* Zn2Hg2Se3Te [P3m1]: Stillinger-Weber (force field) min. optical phonon freq. at Γ (imag. as negative) 33.45 cm-1
* monoclinic lithium mercury iodide LiHgI3 [C2/m]: DFT (PBEsol) mean electronic dielectric constant ε_∞ 5.711, n_avg (long-wavelength limit, mean over directions) 2.390
* B2 YIn: vdW-DF2 atomic volume 29 Å3/atom [measured: volume = 27.65 Å³/atom (diffraction)]
* monoclinic Ca5B3O9F [Cm], -1.5% uniaxial strain along [010]: r2SCAN+D3(BJ) theoretical band-gap energy 4.9 eV
* tetragonal ordered ZnS0.4Te0.6 [I-4m2]: PBEsol+D3(BJ) E_form -0.5 eV per atom
* alpha-Bi2SeO5 [Aem2], +1.6% uniaxial strain along [001]: MACE-MPA-0+D3(BJ) (machine-learned potential) atomic volume 16 Å3/atom [measured: unstrained Bi2SeO5 (Aem2): volume = 15.91 Å³/atom (293 K, diffraction)]
* tetragonal magnesium acetylide (MgC2) [P42/mnm]: BEEF-vdW min. optical phonon freq. at Γ (imag. as negative) -79.52 cm-1
* rhombohedral potassium rhodium fluoride KRhF6 [R-3]: hybrid DFT (HSE06) net spin moment 0.2 μB per atom
* orthorhombic ordered HgS0.25Te0.75 [Amm2]: HISS+SOC atomic volume 32 Å3/atom
* orthorhombic Cs2AsNO6 [Pmm2]: DFT (LDA) (remark: doubtful: it includes the strain energy of another functional's geometry) E_form -1.4 eV per atom
* Ba4InGa5Si2 [Imm2]: optB88-vdW E_form -0.6 eV per atom
* monoclinic Sn2Pb2S2TeSe [Pm], +1.2% uniaxial strain along [100]: hybrid DFT (HSE06) theoretical band-gap energy 1.0 eV